formula  space group  case  theory  remark  result  observed
AlCo  #221  keeping the HfCo lattice  PBE  -  magnetic moment 0.2 μB per atom  -
HfZrSi2  #26  applied [001]–[010] shear of +1.2%  PET-OMAD-S (machine-learned potential)  -  E_strain 0.777 meV per atom; shear stress τ 1.178 GPa  -
W6Cr7  #166  -  TPSS  -  average DOS within approximately ±0.4 eV of the Fermi level 1.053 states/eV per atom  -
WSiC2  #156  25% unlike-species pairs, P3m1 ordering  SevenNet-l3i5 (machine-learned potential)  -  atomic volume 12 Å3/atom  -
Sn2GeSi  P3m1  -  PBE  doubtful  elastic modulus C44 25.65 GPa; Poisson's ratio (Voigt–Reuss–Hill average) 0.234; hardness (Vickers, empirical estimate) 4.849 GPa; speed of sound (longitudinal, polycrystalline) 4.360 km/s; v_t (polycrystal) 2.571 km/s; θ_D from the mean sound velocity 276.4 K  -
Na2Mn3P2Cl2  #15  -  PET-OMat-S (machine-learned potential)  without LO-TO splitting  maximum zone-center phonon frequency (no LO-TO splitting) 409 cm^-1  -
LuGaO3  #140  -  PW91  -  electron effective mass m* 0.34 m0  -
NbCrFe  #8  -  PBE  -  magnetic moment 0.0 μB per atom  -
HfNCl  #166  under biaxial strain of +1.5% in the (0001) plane  PBE+D3(BJ)  -  lattice constant a 3.618 Å; c-axis lattice parameter 27.25 Å; D_calc 7.352 g/cm3; ⟨d_NN⟩ 2.336 Å; d_min(Cl–first shell) 2.744 Å; maximum first-shell bond length around chlorine 3.038 Å  unstrained HfNCl (R-3m): a = 3.577, c = 27.711 Å (single crystal, single-crystal X-ray diffraction)
InGaAlP3  #44  under biaxial strain of +1% in the (001) plane  MACE-MPA-0 (machine-learned potential)  -  E_strain 1.526 meV per atom; average in-plane stress (tensile positive) 1.071 GPa  -
Sr2TiRuO6  #123  under biaxial strain of +1.6% in the (001) plane  r²SCAN  doubtful  magnetic moment 0.2 μB per atom  -
BaSrZr2O6  #44  under biaxial strain of -3% in the (010) plane  rigid-ion Morse (force field)  -  E_strain 38.29 meV per atom; average in-plane stress (tensile positive) -15.08 GPa  -
In3GaSe4  #156  -  HSE06@PBE  -  theoretical E_g (direct) 0.829 eV  -
InScN2  #123  -  SCAN  -  theoretical bandgap 0.9 eV  -
ZrTiO4  #7  -  CHGNet 0.3.0 (machine-learned potential)  -  atomic volume 11 Å3/atom  -
TaWTe4  -  nanosheet, in-plane ε_xx = ε_yy = +3%  WC  -  average DOS within approximately ±0.2 eV of the Fermi level 0.645 states/eV per atom  -
CdHg3S2Se2  #156  at a pressure of 8 GPa  PBE  -  atomic volume 25 Å3/atom  -
Pt2AlO4  #227  -  PBE  without LO-TO splitting  maximum zone-center phonon frequency (no LO-TO splitting) 567 cm^-1  -
alpha-quartz GeO2  -  at a pressure of 1.5 GPa  PET-OMat-S (machine-learned potential)  without LO-TO splitting  maximum zone-center phonon frequency (no LO-TO splitting) 883 cm^-1  GeO2 (P3121) at ambient pressure: highest zone-centre phonon 960 cm⁻¹ (Raman)
alpha-Si3N4  #159  (0001) plane strained biaxially by +2%, remaining dimensions unchanged  GFN1-xTB (tight binding)  -  E_strain 11.93 meV per atom; average in-plane stress (tensile positive) 8.155 GPa  -
Pd4Ni3  #166  under biaxial strain of +2% in the (0001) plane  MEAM (force field)  -  E_strain 9.843 meV per atom; average in-plane stress (tensile positive) 5.566 GPa  -
Mg5CdO6  #12  under biaxial strain of +1.5% in the (001) plane  PBE  doubtful  directionally averaged hole effective mass (harmonic mean) 1.288 m0  -
NbWGeSi3  #38  under biaxial strain of +2.4% in the (100) plane  PBE  -  average DOS within approximately ±0.2 eV of the Fermi level 0.280 states/eV per atom; E_strain 23.25 meV per atom; average in-plane stress (tensile positive) 9.896 GPa  -
zinc-blende InP  F-43m  -1.5% uniaxial strain along [110]  Vashishta (force field)  without LO-TO splitting  maximum zone-center phonon frequency (no LO-TO splitting) 326 cm^-1  unstrained InP (zinc blende (B3), F-43m): highest zone-centre phonon 306.9 cm⁻¹ (confocal micro-Raman)
PbSiGe2  #115  atomic ordering with P222 symmetry  r²SCAN  doubtful: it includes the strain energy of another functional's geometry  configurational energy (P-4m2 ordering taken as zero) 0.003 meV per atom  -
TaVO5  #11  at a pressure of 8 GPa  PBEsol  -  atomic volume 12 Å3/atom  TaVO5 (Pnma) at ambient pressure: volume 16.19 Å³/atom (diffraction)
SiC  #44  -  PBEsol  doubtful  average DOS within approximately ±0.2 eV of the Fermi level 0.233 states/eV per atom  -
zinc-blende BP  F-43m  -4.5% biaxial strain in the (111) plane, other dimensions held  r²SCAN  -  theoretical E_g (direct) 2.921 eV  BP (F-43m): smallest direct gap 4.25 eV (film, photo- and electroreflectance)
Fe3CoNi8  #10  under biaxial strain of -1.5% in the (010) plane  PBE  -  magnetic moment 1.2 μB per atom  -
Li8VO6  R-3  at 9 GPa  WC  -  average DOS within approximately ±0.4 eV of the Fermi level 0.236 states/eV per atom; electron spin polarization in an energy window around E_F 99.80 %; largest on-site spin moment 0.901 μB  -
RuPdSi2  #31  -  MACE-MPA-0 (machine-learned potential)  -  bulk modulus B 173 GPa  -
Cs2Ag2TiS4  P42/mcm  -  PBEsol  -  heat of formation -1.0 eV atom⁻¹  -